Simulation summary

Co₂ZnAl₃(101) surface (P4/mmm), 10.9-Å-thick slab | HSE06 | calculated electronic band gap: 0.00 eV
SrPtCuAl₅ (Imm2) | r2SCAN | average volume per atom: 18.4 Å3/atom
AgAl₃ (P4/nmm) | r2SCAN+D4 | DOS within ~0.2 eV of E_F: 0.330 states/eV per atom
Zn₄SSe₂Te(112̄0) surface (R3m), 8.0-Å-thick slab | MACE-MPA-0 (machine-learned potential) | surface energy per unit area: 0.23 J m⁻²
TaPd₃, thin film exposing the (101̄0) face, film thickness ca. 14 Å, Miller–Bravais indices {10-10} in the underlying hexagonal lattice | HSEsol | work function Φ: 4.88 eV
K₄SrCd₃Bi₄ (I4̄2m) | PBEsol | ΔE_f: -0.41 eV atom⁻¹
ScZnCrO₄ (Imma), neutral scandium antisite on the zinc site, 28-atom host supercell | vdW-DF-C09 (remark: doubtful) | total spin moment m_s of the cell: 0.004 μB | largest local magnetic moment (spin contribution): 2.865 μB
Na₃Sr₃Sb₂Bi(101̄0) surface (P6̄2m), 7.1-Å-thick slab | MS1 | CBM depth below vacuum: 2.50 eV
Zr2FeIn (P4/mmm), (110) surface, 6.7 Å film | PBEsol+SOC | surface energy per unit area: 1.56 J m⁻²
HgTl2SnI4 (C2/m), (010) surface, 7.0 Å film | MACE-MPA-0 (machine-learned potential) | surface energy per unit area: 0.14 J m⁻²
CaMoO4 (C2/m) | CAM-B3LYP+SOC | calculated largest E_g near the Fermi energy: 8.865 eV | calculated E_gap (HOMO-LUMO): 8.865 eV; vs observed: CaMoO4 (tetragonal scheelite, I41/a): band gap = 3.79 eV (powder, UV-vis diffuse reflectance)
MgZn2O3 (P-3m1), (10-10) surface, 7.8 Å film | HSE12s (remark: doubtful: it includes the strain energy of another functional's geometry) | surface energy per unit area: 2.21 J m⁻²
monoclinic NaSbS₂(001) surface (C2/c), 5.7-Å-thick slab | PBEsol | IP: 4.99 eV
NbMo2 (I4/mmm), (110) surface, 11.2 Å film | HSE06 (remark: doubtful) | DOS within ~0.2 eV of E_F: 0.563 states/eV per atom
YAg₂Si₂ (I4/mmm), titanium atom occupying an yttrium lattice site, substituted fraction x = 1/5 | r2SCAN | a-axis length: 4.084 Å | unit cell dimension c: 10.83 Å | doped-site bond distance d_avg, averaged over the 16 nearest neighbours: 3.226 Å | relative change in mean atomic volume: -1.722 %
Y₈Ag₂Ga, thin film exposing the (100) face, ~8 Å thick, indexed on the ordered crystal's axes, outermost Ag replaced by Cd | PBEsol | avg. NN distance r_NN: 2.988 Å | geometric thickness (center to center of the outermost atoms): 6.541 Å | nearest-neighbor distance between a substituted site and the rest of the film: 2.945 Å
ZnVO₃(010) surface (Cmcm), 20.3-Å-thick slab | BEEF-vdW | IP: 5.50 eV
CsBi₂F₇ (Cmmm) | r2SCAN | ΔE_f: -2.70 eV atom⁻¹
Cs₄AgAuBi₂ (C2/m) | r2SCAN | mass density: 5.863 g/cm³ | avg. NN distance r_NN: 3.265 Å | avg. distance from Au to its 2 NNs: 2.757 Å | avg. distance from Ag to its 2 NNs: 2.765 Å
Lu₈O₈H₇F (R3m) | SevenNet-l3i5 (machine-learned potential) | speed of sound (shear waves, polycrystal): 2.380 km s⁻¹ | Debye temperature from elastic constants: 347.8 K
Mg₂Ni₃O₈ (C2/m) | SevenNet-0 (machine-learned potential) | average volume per atom: 10.1 Å3/atom
Y₂PtNi₃Si₄ (P4̄m2), neutral vacancy on the yttrium sublattice, 30-atom host supercell | HSE06 | DOS within ~0.4 eV of E_F: 0.380 states/eV per atom
W₂Pt₃Pd(110) surface (Pmm2), 9.0-Å-thick slab | EAM (force field) | surface energy per unit area: 1.97 J m⁻²
CaScAuTe3 (P21/m), (010) surface, 10.3 Å film | r2SCAN | CBM depth below vacuum: 4.21 eV